Calculated properties

* CS2 (space group #167), P = 1 GPa: rev-vdW-DF2 calculated electronic band gap 2.79 eV
* rock-salt InTe: rev-vdW-DF2 calculated electronic band gap 0.00 eV [experiment: InTe (tetragonal TlSe-type, I4/mcm): band gap = 0.4 eV (77 K, scanning tunnelling spectroscopy)]
* C5H5NO3S (space group #14), P = 3 GPa: LAK calculated electronic band gap 3.25 eV
* C4H7BrINO2 (space group #9): DFT-HSE06 calculated electronic band gap 3.72 eV
* Au6ZnGa (space group #65): DFT-PBEsol calculated electronic band gap 0.00 eV
* SrSnTi2O6 (space group #146): DD-r2SCANH calculated electronic band gap 3.62 eV
* C18H14O2Se2 (space group #2): r2SCAN+D4 calculated electronic band gap 0.77 eV
* Cd2SnGeAs4 (space group Aem2): DFT-HSE06 calculated electronic band gap 0.00 eV
* HfCo3Si4 (space group #6): DFT (LDA) calculated electronic band gap 0.00 eV
* WSb2 (space group Pa-3): DFT-PBEsol calculated electronic band gap 0.00 eV
* SrPbZn2Cl8 (space group #82), at the lattice parameters of SrCaZn2Cl8: DFT-HSE06 calculated electronic band gap 5.58 eV
* InB3N4 (space group #38), (010) plane strained biaxially by +0.75%: DFT-HSE06 calculated electronic band gap 1.99 eV
* Na4SrTe2F2 (space group P4/mmm), at 1 GPa: HSE06@PBE calculated electronic band gap 1.09 eV
* LaYbSe2S (space group #36), +2.25% uniaxial strain parallel to [010]: DFT-HSE06 (remark: doubtful: two programs disagree under PBEsol; 4f levels left out) calculated electronic band gap 1.30 eV
* In2AlGa5P6As2 (space group Pm): DFT-HSE06 calculated electronic band gap 1.72 eV
* USn (space group #166), +2.4% uniaxial strain parallel to [0001]: PBEsol+SOC calculated electronic band gap 0.00 eV
* Hf5AlRh4 (space group #123), P = 6 GPa: DFT-r2SCAN calculated electronic band gap 0.00 eV
* MoCo4Al5 (space group #123), (001) plane strained biaxially by +2.4%: r2SCAN+SOC calculated electronic band gap 0.00 eV
* Au2Sn3Pb (space group #224): DFT-HSE06 calculated electronic band gap 0.00 eV
* Hf6GeAs2 (space group #189), ordered, space group P-62m, 42% unlike pairs: DFT-HSE06 calculated electronic band gap 0.00 eV
* C5FeSe5 (space group #15): CAM-B3LYP calculated electronic band gap 4.94 eV
* CH3F2NOS (space group #2): DD-r2SCANH calculated electronic band gap 9.68 eV
* GeTe (space group #221): DFT-HSE06 calculated electronic band gap 0.00 eV [experiment: GeTe (R3m): optical gap = 0.8 eV (crystalline, approximate absorption edge, probably Burstein-shifted above the true gap)]
* TaNi4 (space group I4/m): SOGGA11 calculated electronic band gap 0.00 eV
* Ac2SiI2 (space group #164), (0001) plane strained biaxially by -2%: rev-vdW-DF2 calculated electronic band gap 0.15 eV
* La3CuSiSe7 (space group #173): N12 calculated electronic band gap 1.50 eV
* Cu2SnSiH12 (space group #2): DFT-HSE06 calculated electronic band gap 0.00 eV
* K3Ba6SbAs2O3 (space group C2/m): DFT-HSE06 calculated electronic band gap 0.99 eV
* Co4Pt5Cu (space group P4/mmm): DFT-HSE06 calculated electronic band gap 0.00 eV
* K2NiF4-type Ba2ZrO4: DFT-HSE06 calculated electronic band gap 4.63 eV
* ZrNb3CrN5 (space group #160): DFT-r2SCAN calculated electronic band gap 0.00 eV
* Ba2InSbP (space group #11), P = 0.5 GPa: DFT (LDA) calculated electronic band gap 0.00 eV